HSE06 with r2SCAN's spin-orbit shift run on monolayer BN stacked on monolayer InSe finished: calculated energy gap of the bottom layer = 2.39 eV, calculated energy gap of the top layer = 5.65 eV
r2SCAN+rVV10 run on MgO(110) with a Bi(0001) overlayer finished: equilibrium interfacial distance d0 = 2.61 Å
r2SCAN+rVV10 run on Fm-3m Au(100) on P42/m PdS(001) finished: shortest interatomic distance across the interface = 2.48 Å, dipole potential step across the interface = -0.142 eV
r2SCAN+rVV10 with HSE06 band edges run on Fm-3m Al(100) on R-3m ScAlCO(01-12) (remark: this method failed a lab check: a barrier's change between two metals on one substrate) finished: Ec − EF at the interface = 0.504 eV, EF − Ev at the interface = 0.665 eV
r2SCAN meta-GGA run on delta′-NTi2, (100) facet finished: surface formation energy = 2.0 J/m²
r2SCAN+rVV10 with HSE06 band edges run on TlInSe2(100)/InP(111)B finished: valence-band offset (film minus the substrate) = -0.0239 eV, conduction-band offset (film minus the substrate) = -0.457 eV
r2SCAN+rVV10 with HSE06 band edges run on Ge(111)/InN(10-10) finished: valence-band offset (film minus the substrate) = 1.43 eV, conduction-band offset (film minus the substrate) = 1.42 eV
HSE06 with spin-orbit coupling where it matters, at 300 K run on SrZnO2 [Pnma] finished: HSE06 density-of-states hole mass mdh = 4.91 m_0
r2SCAN+rVV10 run on Na(100)/NiSb(10-11), lattice match 3 finished: W_sep = 1.41 J/m², shortest interatomic distance across the interface = 2.82 Å, CPD = -1.78 eV
r2SCAN+rVV10 run on La2TiO5(001)/SiGe(110) finished: W_sep = 1.82 J/m², shortest interatomic distance across the interface = 1.67 Å, dipole potential step across the interface = -2.64 eV
r2SCAN+rVV10 run on zinc-blende InAs [F-43m] finished: shear elastic modulus = 29 GPa, tensile modulus = 74 GPa [expt.: shear modulus 29.5 GPa (isotropic average of measured elastic constants), Young's modulus 74 GPa]
a dielectric-dependent hybrid+SOC run on SrSn0.25Ti0.75O3/Ba0.5Pb0.5Zr0.75Ge0.25O3 heterojunction on a (001) KTaO3 substrate finished: valence-band offset (first layer minus the second layer) = -0.676 eV, calculated energy gap of the first layer = 3.74 eV, calculated energy gap of the second layer = 4.61 eV
r2SCAN+rVV10 run on SnO2(110) with a Co(0001) overlayer finished: equilibrium interfacial distance d0 = 1.50 Å
r2SCAN+rVV10 with HSE06 band edges run on MnO2(100)/tetragonal GeO2(100) finished: valence-band offset (film minus the substrate) = 0.383 eV, conduction-band offset (film minus the substrate) = -1.59 eV
HSE06+SOC run on InP/In0.625Al0.375As0.4375P0.5625 heterojunction on a (001) In0.625Al0.375As0.4375P0.5625 substrate finished: conduction-band offset (second layer minus the first layer) = 0.299 eV, calculated energy gap of the first layer = 1.40 eV, calculated energy gap of the second layer = 1.66 eV
r2SCAN+rVV10 with HSE06 band edges run on CuAlSe2(110)/MgSc2S4(110) finished: valence-band offset (film minus the substrate) = 1.26 eV, conduction-band offset (film minus the substrate) = 0.959 eV
r2SCAN+rVV10 run on MoP(10-10)/ZnF2(110) (remark: this method failed a lab check: work of separation) finished: W_sep = 0.446 J/m²
r2SCAN+rVV10 run on I4/mcm Ta5Si3(110) on Fm-3m Cu(110), fit 3 finished: W_sep = 4.32 J/m², shortest interatomic distance across the interface = 2.26 Å, CPD = -0.221 eV
r2SCAN+rVV10 run on Sc2S3(001)/La2Zr2O7(110) finished: W_sep = 0.856 J/m², shortest interatomic distance across the interface = 2.01 Å, dipole potential step across the interface = 1.31 eV
r2SCAN+rVV10 run on rhombohedral As2O8Sr3 [R-3m] finished: ρ_calc = 5.04 g/cm³, energy relative to competing phases = -174 meV atom⁻¹, cohesive energy = 5.26 eV/atom
r2SCAN+rVV10 run on TiW(111) [bcc (111)]/Pd13Te3(111) finished: W_sep = 5.67 J/m², shortest interatomic distance across the interface = 2.58 Å, CPD = -1.32 eV
r2SCAN+rVV10 run on AuSn(10-11)/ScAuSn(100) finished: shortest interatomic distance across the interface = 2.67 Å, dipole potential step across the interface = 0.637 eV
r2SCAN+rVV10 run on Cu(001) on Hf-ended SrHfO3(010) (orthorhombic perovskite structure) (remark: this method failed a lab check: a work of adhesion's change between two substrates) finished: W_sep = 1.29 J/m², work of adhesion (capped at twice the metal surface energy) = 1.29 J/m², wetting angle = 111 °
r2SCAN+rVV10 run on Ba3Nb2O8(01-15)/SrMg2Bi2(10-11) finished: W_sep = 0.768 J/m², shortest interatomic distance across the interface = 1.95 Å, dipole potential step across the interface = -0.589 eV